With MS-PBEl, we obtain for Au2CrO2 in P-3m1 (-1% biaxial strain in the (0001) plane) (remark: doubtful) a near-Fermi-level density of states (DOS, window half-width ≈ 0.2 eV) of 0.380 states/eV per atom.

With rVV10, we obtain for VF5 in Cc (at 2 GPa) (remark: doubtful: two programs disagree under rVV10) an average volume per atom of 12.7 Å³/atom. As measured, VF5 (Pnma) at ambient pressure has a volume of 14.16 Å³/atom (diffraction).

Calculations on Ba2TiSnSe6 in Fm-3m with HSE yield a lowest optical phonon frequency at Γ (imaginary shown as negative) of -101.0 cm^-1.

Calculations on CO<sub>2</sub> in Pnma (pressure: 2 GPa) with r²SCAN+D3(BJ) yield an average volume per atom of 12.2 Å³/atom. In experiments on CO2 (Pa-3) at ambient pressure, the volume is 14.82 Å³/atom (150 K, diffraction).